rhombohedral ordered Ga0.25Al0.75As0.25Sb0.75 (space group #160) by PET-OMat-S+D3(BJ) (machine-learned potential) -> volume 27.4 Å3/atom
cubic ZnNiCoZr (space group #216), uniaxial strain ∥ [111]: +0.5% by PET-OMat-S (machine-learned potential) -> volume 14.0 Å3/atom
zinc-blende ZnTe, uniaxial strain ∥ [110]: +2.4% by SG4 -> volume 28.1 Å3/atom; vs expt.: unstrained ZnTe (F-43m): volume = 28.22 Å³/atom (diffraction)
tetragonal Ga2ZnZr (space group #123) by MACE-MPA-0 (machine-learned potential) -> volume 16.9 Å3/atom
monoclinic Cs5F4Cl (space group #12) by HSE06 -> volume 31.0 Å3/atom
trigonal In4NP3 (space group #156) by GFN1-xTB (tight binding) -> volume 24.4 Å3/atom
rhombohedral ordered GeS0.2Te0.8 (space group #166) by r2SCAN -> volume 25.1 Å3/atom
orthorhombic HgZn2Te3 (space group #24) by MACE-MPA-0 (machine-learned potential) -> volume 28.3 Å3/atom